First-principles data

Task: estimate the Stillinger-Weber (force field) result for trigonal ordered CdS0.5Te0.5 [No. 156].
Answer: volume 29 Å³ per atom

Task: estimate the GGA-PBE result for trigonal Hg3S2Se [No. 156].
Answer: volume 28 Å³ per atom

Task: estimate the r²SCAN result for tetragonal ordered PbSe0.5Te0.5 [No. 99].
Answer: volume 33 Å³ per atom

Task: estimate the GGA-PBE result for HfTiBN [R3m] (-0.5% biaxial strain in the (0001) plane).
Answer: volume 12 Å³ per atom

Q: What does GGA-PBEsol give for hexagonal LiIO3 [No. 173] (+2% uniaxial strain along [0001])?
A: The volume is 13 Å³ per atom.
As measured, unstrained LiIO3 (P63) has a volume of 13.44 Å³/atom (diffraction).

Q: What does GGA-PBEsol give for orthorhombic barium lead titanium oxide BaPbTi2O6 [No. 38]?
A: The volume is 13 Å³ per atom.

Q: What does GGA-PBEsol give for Pb5Sn5S6Te4 [Cm] (-2.4% biaxial strain in the (100) plane)?
A: The volume is 27 Å³ per atom.

Task: estimate the PET-MAD-S 1.6 (machine-learned potential) result for hexagonal indium sulfide In2S3 [No. 169].
Answer: volume 26 Å³ per atom
Measurements on In2S3 (R-3c) find a volume of 21.83 Å³/atom (diffraction).

Task: estimate the GGA-PBE result for rock-salt RbF [No. 225] (-1% biaxial strain in the (110) plane).
Answer: volume 23 Å³ per atom
Experiment gives unstrained RbF (Fm-3m) a volume of 22.43 Å³/atom (diffraction).

Q: What does GGA-PBE give for wurtzite Si0.5Ge0.5 [No. 186]?
A: The volume is 22 Å³ per atom.

Q: What does PBE+D3(BJ) give for hexagonal niobium molybdenum rhenium sulfide NbMo2ReS8 [No. 187]?
A: The volume is 18 Å³ per atom.

Q: What does MACE-MPA-0 (machine-learned potential) give for CuAu-type In0.5Ga0.5P?
A: The volume is 24 Å³ per atom.